First-principles data

r2SCAN+U predicts that orthorhombic RbV(HPO$_{3}$)$_{2}$ (Cmc2$_{1}$, #36) has a volume of 13.2 Å³/atom.
r2SCAN+rVV10 predicts that orthorhombic Ac$_{3}$AlSe$_{6}$ (Cmc2$_{1}$, #36) has a volume of 31.8 Å³/atom.
r2SCAN+rVV10 predicts that tetragonal Li$_{2}$PbGeS$_{4}$ (I$\bar{4}$2m, #121) has a volume of 20.6 Å³/atom.
r2SCAN+U gives rhombohedral Nd$_{2}$MgNiO$_{6}$ (R$\bar{3}$, #148) a volume of 11.1 Å³/atom.
DFT-r2SCAN predicts that Nb4GaGeC2 (P-6m2) has a volume of 14.4 Å³/atom.
r2SCAN+rVV10 gives orthorhombic Ca$_{3}$PbSe$_{4}$ (Pmmm, #47) a volume of 26.7 Å³/atom.
r2SCAN+U+rVV10 gives triclinic Fe$_{7}$Ti$_{5}$O$_{18}$ (P1, #1) a volume of 10.5 Å³/atom.
DFT-r2SCAN predicts that orthorhombic ZnInAlO$_{4}$ (Cmcm, #63) has a volume of 11.5 Å³/atom.
DFT-r2SCAN gives monoclinic Sc$_{3}$IrC$_{4}$ (C2/m, #12) a volume of 11.6 Å³/atom. When it is measured, the volume is 11.57 Å³/atom (diffraction).
DFT-r2SCAN predicts that cubic Ba$_{2}$MgReO$_{6}$ (Fm$\bar{3}$m, #225) has a volume of 13.2 Å³/atom. When Ba2MgReO6 (Fm-3m) is measured, the volume is 13.21 Å³/atom (diffraction).
DFT-r2SCAN gives rhombohedral Ti$_{4}$MoC$_{4}$N (R$\bar{3}$m, #166) a volume of 10.0 Å³/atom.
r2SCAN+rVV10 predicts that monoclinic Th$_{3}$IrTe$_{2}$ (C2/m, #12) has a volume of 30.6 Å³/atom.
HSE06+D3 gives rhombohedral Hg$_{5}$Te$_{4}$S (R3m, #160) a volume of 31.7 Å³/atom.
r2SCAN+U predicts that monoclinic La$_{2}$FeCrO$_{6}$ (P2$_{1}$/c, #14) has a volume of 12.0 Å³/atom.
r2SCAN+rVV10 predicts that tetragonal Y$_{2}$RhAg (P4/mmm, #123) has a volume of 21.6 Å³/atom.
DFT-r2SCAN predicts that trigonal Sc$_{2}$ZrN$_{3}$ (P$\bar{3}$m1, #164) has a volume of 11.6 Å³/atom.
DFT-HSE06 gives orthorhombic Y$_{3}$AlO$_{6}$ (Cmc2$_{1}$, #36) a volume of 13.0 Å³/atom.
DFT-r2SCAN gives tetragonal BaAuSn$_{3}$ (I4mm, #107) a volume of 28.6 Å³/atom. In the lab, it shows a volume of 27.75 Å³/atom (293 K, diffraction).
DFT-r2SCAN gives monoclinic Ti$_{3}$CO$_{3}$ (P2$_{1}$/m, #11) a volume of 10.6 Å³/atom.
DFT-r2SCAN predicts that monoclinic V$_{2}$Al$_{3}$ (C2/m, #12) has a volume of 14.7 Å³/atom.
DFT-r2SCAN gives CaIr2Ga2 (P4/nmm) a volume of 18.2 Å³/atom.
DFT-r2SCAN predicts that monoclinic TlNbO$_{4}$ (P2/c, #13) has a volume of 12.8 Å³/atom.
r2SCAN+rVV10 predicts that tetragonal Cu$_{9}$In$_{11}$Se$_{20}$ (I$\bar{4}$, #82) has a volume of 25.0 Å³/atom.
DFT-HSE06 gives orthorhombic CuGeAsSe (Pca2$_{1}$, #29) a volume of 22.0 Å³/atom.
DFT-r2SCAN predicts that monoclinic Ta$_{2}$Cr$_{2}$C$_{3}$ (C2/m, #12) has a volume of 11.1 Å³/atom.
DFT-r2SCAN gives rhombohedral SrGa$_{2}$As$_{2}$O$_{7}$ (R32, #155) a volume of 16.2 Å³/atom.
DFT-r2SCAN gives quaternary Heusler VFeCoAl a volume of 11.8 Å³/atom.
DFT-r2SCAN gives orthorhombic ScRuSi a volume of 15.9 Å³/atom.
r2SCAN+rVV10 predicts that orthorhombic Y$_{2}$Ti$_{3}$O$_{9}$ (Pna2$_{1}$, #33) has a volume of 11.6 Å³/atom.
DFT-r2SCAN predicts that monoclinic MgGa$_{2}$S$_{4}$ (C2/c, #15) has a volume of 21.1 Å³/atom. Experiment gives it a volume of 20.81 Å³/atom (diffraction).
DFT-r2SCAN gives orthorhombic Co$_{7}$Ni$_{3}$ (Amm2, #38) a volume of 10.7 Å³/atom.
r2SCAN+rVV10 gives BaSnSb2 (I4/mcm) a volume of 33.5 Å³/atom.